DFT results

r2SCAN gives V$_2$SiSb$_3$ (P$\bar{4}$m2) a density of states N(E) averaged over approximately E$_F$ ± 0.2 eV of 0.474 states/eV per atom, a Drude plasma energy ħω_p averaged over directions of 2.319 eV, a Drude ħω_p (ab-plane component) of 2.509 eV, a ħω_p,c of 1.880 eV, a directionally averaged resistivity–mean free path product of 29.20 10⁻¹⁶ Ω m² and a basal-plane ρλ of 24.47 10⁻¹⁶ Ω m². HSE12s gives Nb$_2$V$_3$Al (R$\bar{3}$m) (-2.4% biaxial strain parallel to (11$\bar{2}$0)) a density of states N(E) averaged over approximately E$_F$ ± 0.2 eV of 0.800 states/eV per atom, an E$_{strained}$ − E$_{unstrained}$ of 15.28 meV atom⁻¹ and an average in-plane stress (tensile positive) of -7.240 GPa. MACE-MPA-0 (machine-learned potential) predicts that SmCu2Ge2 (I4/mmm, tetragonal) (remark: not the ground state) has a volume of 17.5 Å³ per atom. r2SCAN gives L1₂-ordered Pt$_3$Ag (uniaxial strain ε = -1.6% along [001]) a Fermi velocity averaged over the Fermi surface of 4.382 10⁵ m/s, an E$_{strained}$ − E$_{unstrained}$ of 1.483 meV atom⁻¹ and a longitudinal stress in uniaxial tension (+) or compression (−) of -1.731 GPa. PBEsol predicts that Y$_2$B$_3$C (Imm2) (remark: without LO-TO splitting) has an ω$_{max}$(Γ) of 788 cm^-1. PET-OMat-S (machine-learned potential) gives LaIr$_3$Ge$_2$ (P6/mmm) a formation enthalpy of -0.67 eV atom⁻¹. rVV10 predicts that As3PTe6 (Pm) has a formation enthalpy of 0.04 eV atom⁻¹. BEEF-vdW predicts that ScCo3B (Pm-3m) has a net magnetization of 0.20 Bohr magnetons per atom. LDA gives MgRuIrSn (F$\bar{4}$3m) a formation enthalpy of -0.27 eV atom⁻¹. HSE06 predicts that ordered Hg$_{0.25}$Zn$_{0.75}$Se$_{0.25}$Te$_{0.75}$ (Pmm2) (sheared by +2.25% between the [100] and [010] axes) has a mean nearest-neighbor separation of 2.607 Å, a shortest Te–neighbor distance in the first coordination shell of 2.653 Å and a longest Te bond length in the first coordination shell of 2.802 Å. r2SCAN gives Sr$_3$Sc$_2$Cu$_2$O$_5$Se$_2$ (I4/mmm) an electron band mass of 0.34 m₀. r2SCAN gives Zn$_3$S$_2$Te (P6$_3$mc) a lowest optical phonon frequency at Γ (imaginary shown as negative) of 30.87 cm^-1, a Tr(κ$_L$)/3 at room temperature of 9.206 W/mK, a 300 K lattice thermal conductivity (LTC) transverse to the c axis of 10.14 W/mK, a lattice thermal conductivity in the c direction at room temperature of 7.343 W/mK and a mean κ$_{lat}$ of the monoisotopic crystal at room temperature of 9.574 W/mK. r2SCAN gives ordered Mg$_{0.4}$Cd$_{0.6}$S$_{0.6}$Te$_{0.4}$ (R3m) (uniaxial strain ε = -0.8% along [11$\bar{2}$0]) an E$_{strained}$ − E$_{unstrained}$ of 0.265 meV atom⁻¹ and a longitudinal stress in uniaxial tension (+) or compression (−) of -0.379 GPa. HSE06+D3 gives InSe (C2/m) a volume of 28.2 Å³ per atom. MACE-MPA-0 (machine-learned potential) predicts that BaB2GeO6 (R-3) (+0.75% uniaxial strain along [0001]) has a volume of 12.2 Å³ per atom. PBEsol gives IrPd$_5$As (P4/mmm) a net magnetization of 0.18 Bohr magnetons per atom. r2SCAN+SOC predicts that BaCd$_5$ (P6/mmm) has a formation enthalpy of -0.28 eV atom⁻¹. LDA gives ZnCu (P$\bar{6}$m2) a density of states N(E) averaged over approximately E$_F$ ± 0.2 eV of 0.303 states/eV per atom and a Fermi velocity averaged over the Fermi surface of 10.38 10⁵ m/s. r2SCAN+rVV10 predicts that ordered In$_{0.5}$Ga$_{0.5}$PO$_4$ (C2) has a formation enthalpy of -2.25 eV atom⁻¹. r2SCAN+rVV10 gives Ge$_3$O$_4$ (P2$_1$/c) (+1.5% strain along [001], no Poisson relaxation) an E$_{strained}$ − E$_{unstrained}$ of 1.739 meV atom⁻¹ and a longitudinal stress in uniaxial tension (+) or compression (−) of 2.885 GPa. HSE06 predicts that ordered Al$_{0.25}$Ga$_{0.75}$P (P3m1) has a lowest optical phonon frequency at Γ (imaginary shown as negative) of 67.92 cm^-1. r2SCAN+SOC gives Ga$_4$N$_3$As (P3m1) a density of states N(E) averaged over approximately E$_F$ ± 0.2 eV of 0.086 states/eV per atom. LDA gives ZnGeO$_3$ (Amm2) (uniaxial strain ε = +3% along [010]) a computed direct gap E$_g$,dir of 1.435 eV. r2SCAN gives CdAlSiN3 (P21) (-1.5% biaxial strain in the (100) plane) (remark: without LO-TO splitting) an ω$_{max}$(Γ) of 929 cm^-1. LDA predicts that ordered Mg$_{0.75}$Zn$_{0.25}$S (P$\bar{4}$3m) has a volume of 21.0 Å³ per atom. r2SCAN gives wolframite-type ScNbO$_4$ (P2/c) (uniaxial strain ε = +2% along [001]) an ε$_s$ of 27.0. r2SCAN predicts that CsLiZnSe$_2$ (I$\bar{4}$m2) (remark: without LO-TO splitting) has an ω$_{max}$(Γ) of 369 cm^-1. PET-OMAD-S (machine-learned potential) predicts that ordered Ta$_{0.5}$Nb$_{0.5}$CuSi$_2$ (P4mm) has a lowest optical phonon frequency at Γ (imaginary shown as negative) of 113.4 cm^-1. When Mg0.5Zn0.5O (alloy, P63mc) is measured, the band gap is 4.5 eV (film). DSH predicts that ordered Mg$_{0.5}$Zn$_{0.5}$O (Cmmm) has a computed direct gap E$_g$,dir of 5.275 eV. r2SCAN predicts that AuCuF$_6$ (R$\bar{3}$) has a lowest optical phonon frequency at Γ (imaginary shown as negative) of 78.35 cm^-1. HSE06 predicts that ScSe$_2$ (P$\bar{1}$) has a volume of 24.5 Å³ per atom. optB88-vdW gives Ba3HfZr2O9 (P-3m1) (+1.12% shear strain between [0001] and [11-20]) a computed direct gap E$_g$,dir of 3.546 eV.